Calculated properties

formula & symmetry & system & expt. & theory & remark & result \\
\hline
ordered Zr$_{0.5}$Ti$_{0.5}$I$_2$ & - & substitutional niobium impurity at the zirconium site in a sheet, substituted fraction x = 1/6 & - & HSE06 & doubtful & calculated widest gap near the Fermi level 0.975 eV; calculated gap between filled and empty levels 0.975 eV \\
Fr$_2$PtTe$_2$ & Immm & neutral francium self-interstitial, 35-atom supercell & - & LDA & - & calculated widest gap near the Fermi level 0.797 eV; calculated gap between filled and empty levels 0.000 eV \\
Al$_6$Ge$_5$ & R$\bar{3}$c & - & - & LDA & - & calculated widest gap near the Fermi level 0.370 eV; calculated gap between filled and empty levels 0.370 eV \\
CuSiO$_3$ & Pmma & substitutional titanium impurity at the silicon site, 25% Ti-doped & undoped CuSiO3 (dehydrated dioptase, R-3): band gap = 3.52 eV (powder, 300 K, UV-VIS reflectance) & mBEEF & not the ground state & calculated widest gap near the Fermi level 1.473 eV; calculated gap between filled and empty levels 1.473 eV \\
6H-ZnS & - & substitutional tellurium impurity at the zinc site (site 2 of 3), substituted fraction x = 1/24 & undoped ZnS (6H, P63mc): band gap = 3.84 eV & Hartree-Fock & - & calculated widest gap near the Fermi level 7.438 eV; calculated gap between filled and empty levels 7.438 eV \\
SnSi$_5$C$_6$ & R3 & - & - & PBEsol & - & calculated widest gap near the Fermi level 2.224 eV; calculated gap between filled and empty levels 2.224 eV \\
NaAg$_3$S$_2$ & Fd$\bar{3}$m & neutral missing sulfur atom, 24-atom supercell & - & LMBJ & - & calculated widest gap near the Fermi level 1.163 eV; calculated gap between filled and empty levels 1.163 eV \\
scheelite-type BaWO$_4$ & I4$_1$/a & substitutional magnesium impurity at the tungsten site, 12.5% Mg-doped & - & HISS & doubtful & calculated widest gap near the Fermi level 4.372 eV \\
CuBO$_2$ & I$\bar{4}$2d & - & - & LDA & - & calculated widest gap near the Fermi level 0.854 eV; calculated gap between filled and empty levels 0.854 eV \\
ordered Ga$_{0.875}$Al$_{0.125}$As$_{0.25}$Sb$_{0.75}$ & Cm & - & - & HSE06 & - & calculated widest gap near the Fermi level 0.877 eV; calculated gap between filled and empty levels 0.877 eV \\
Sr$_2$Bi$_2$O$_7$ & Imma & substitutional arsenic impurity at the bismuth site (site 1 of 2), substituted fraction x = 1/8 & - & HSE06 & - & calculated widest gap near the Fermi level 1.626 eV; calculated gap between filled and empty levels 1.626 eV \\
Mg$_4$Sc$_4$Sn$_4$PN$_{11}$ & P1 & distant dopant pair & - & r²SCAN+D3(BJ) & - & calculated widest gap near the Fermi level 2.097 eV; calculated gap between filled and empty levels 2.097 eV \\